DFT results

Calculations on CdB2HfO6 (space group R-3) with DFT (PBEsol) yield a volume of 10.8 Å³/atom. With MS2, we obtain for LaO (lanthanum monoxide) (space group Fm-3m, no. 225) a volume of 16.8 Å³/atom. With LAK, we obtain for CaMg2PBi (space group P3m1, no. 156) a volume of 26.1 Å³/atom. With GFN1-xTB (tight binding), we obtain for Ti2VCN2 (space group C2/m, no. 12) (-1% biaxial strain in the (100) plane) a volume of 8.6 Å³/atom. With PET-OMat-S (machine-learned potential), we obtain for GeSi5 (space group Imm2) a volume of 20.9 Å³/atom. With PET-MAD-S 1.6 (machine-learned potential), we obtain for PtHg2 (space group P4/mmm, no. 123) (+3% uniaxial strain along [110]) a volume of 22.4 Å³/atom. Experimentally, unstrained PtHg2 (P4/mmm) has a volume of 21.33 Å³/atom (diffraction). Calculations on CoCuAl2 (space group P4/mmm, no. 123) (+1.5% uniaxial strain along [001]) with DFT (PBE) yield a volume of 12.5 Å³/atom. With DFT (PBEsol), we obtain for Fe6Co5Pt (space group Pmmm, no. 47) a volume of 11.4 Å³/atom. With DFT-LDA, we obtain for MnNi2Cu (space group Cmmm, no. 65) (+0.5% uniaxial strain along [100]) a volume of 10.6 Å³/atom. With WC, we obtain for In2AlSbAs2 (space group Imm2, no. 44) a volume of 28.8 Å³/atom. With rSCAN, we obtain for CsYNi4As4 (space group C2/m) a volume of 20.8 Å³/atom. With DFT (PBEsol), we obtain for BaPd2Sb2 (space group P4/mmm, no. 123) (+2% biaxial strain in the (001) plane) a volume of 25.3 Å³/atom. With TPSS, we obtain for B2 rubidium iodide a volume of 45.4 Å³/atom. When RbI (Fm-3m) is measured, the volume is 49.21 Å³/atom (diffraction). Calculations on ordered Si0.5Sn0.5 (space group Cm, no. 8) (+1% biaxial strain in the (001) plane) with MACE-MPA-0+D3(BJ) (machine-learned potential) yield a volume of 26.6 Å³/atom. With SevenNet-0+D3(BJ) (machine-learned potential), we obtain for InGa3As4 (space group P1) (Cm order with 42% unlike pairs) a volume of 24.3 Å³/atom. With PET-OMAD-S (machine-learned potential), we obtain for LuLaRu6Si4 (space group P6/mmm, no. 191) (at 1.5 GPa) a volume of 15.8 Å³/atom. With DFT (PBEsol), we obtain for MgZnSi2O6 (space group R3, no. 146) a volume of 8.9 Å³/atom. With SevenNet-0+D3(BJ) (machine-learned potential), we obtain for 2H-gallium monophosphide (+0.5% uniaxial strain along [11-20]) a volume of 20.2 Å³/atom. Experimentally, unstrained GaP (F-43m) has a volume of 20.24 Å³/atom (diffraction). Calculations on eta2-AlCu (+1% biaxial strain in the (001) plane) with PET-OMAD-S (machine-learned potential) yield a volume of 13.8 Å³/atom. Experiment gives unstrained AlCu (C2/m) a volume of 14.03 Å³/atom (diffraction). With PET-OMat-S (machine-learned potential), we obtain for FeCoPtNi (space group Pmmm, no. 47) a volume of 12.4 Å³/atom. With DFT-LDA, we obtain for ordered In0.25Ga0.75P (space group P3m1, no. 156) a volume of 21.0 Å³/atom. Calculations on SrAl2HfO6 (space group P4/mmm, no. 123) (at 3 GPa) with MACE-MPA-0 (machine-learned potential) yield a volume of 10.1 Å³/atom. Calculations on Hf4CN3 (space group Cmmm, no. 65) (+1% biaxial strain in the (001) plane) with DFT (PBE) yield a volume of 12.1 Å³/atom. With DFT (PBEsol), we obtain for CdHgSeTe (space group R3m, no. 160) a volume of 31.4 Å³/atom.